{"formula": "CrIr2Ag", "sg": "No. 12", "xc": "r²SCAN", "net moment [μB/atom]": 0.0}
{"formula": "YTaN", "sg": "No. 59", "xc": "r²SCAN", "net moment [μB/atom]": 0.0}
{"formula": "CaBi2ZrS6", "sg": "No. 11", "xc": "r²SCAN", "net moment [μB/atom]": 0.0}
{"formula": "FeCo", "sg": "No. 194", "xc": "r²SCAN", "net moment [μB/atom]": 2.3, "experiment": "FeCo (Pm-3m): saturation moment per atom 2.5 μB (0 K)"}
{"formula": "SrCdGa4O8", "sg": "No. 44", "xc": "r²SCAN", "net moment [μB/atom]": 0.0}
{"formula": "ScHfPt6", "sg": "R-3m", "xc": "MS2", "net moment [μB/atom]": 0.0}
{"formula": "D03 Fe3Ge", "xc": "r²SCAN", "net moment [μB/atom]": 1.8, "experiment": "saturation moment per atom 1.323 μB (saturation magnetisation)"}
{"formula": "NiAlSb", "sg": "No. 156", "xc": "r2SCAN+rVV10", "net moment [μB/atom]": 0.0}
{"formula": "Ca2YSe", "sg": "No. 129", "xc": "r²SCAN", "net moment [μB/atom]": 0.0}
{"formula": "Al2Ge2O7", "sg": "No. 15", "xc": "r²SCAN", "net moment [μB/atom]": 0.0}
{"formula": "YNb3C3", "sg": "No. 12", "xc": "r²SCAN", "net moment [μB/atom]": 0.0}
{"formula": "YBiCoO6", "sg": "No. 149", "xc": "r2SCAN+U+rVV10", "net moment [μB/atom]": 0.0}